Lu2 O5 Se2 Ti2 (No. 65) / r²SCAN / ΔHf: -3.04 eV/atom
TlIO3 (R3m) / GGA-PBE / ΔHf: -0.52 eV/atom; vs experiment: formation enthalpy = -267.4 kJ/mol (298.15 K, evaluated thermochemical data)
F11 Mn1 Na1 Zr2 (No. 12) / GGA-PBE / ΔHf: -3.37 eV/atom
rubidium tantalate (No. 12) / r²SCAN / ΔHf: -2.77 eV/atom
Cl4 Mg1 Mn1 (No. 13) / r²SCAN+U+rVV10 / ΔHf: -1.89 eV/atom
Hg3Te2Se (C2) / r²SCAN+rVV10 / ΔHf: -0.18 eV/atom
Ir3 Sb4 U3 (No. 220) / GGA-PBE / ΔHf: -0.47 eV/atom
C1 Hg4 Sc3 (No. 71) / r²SCAN / ΔHf: -0.42 eV/atom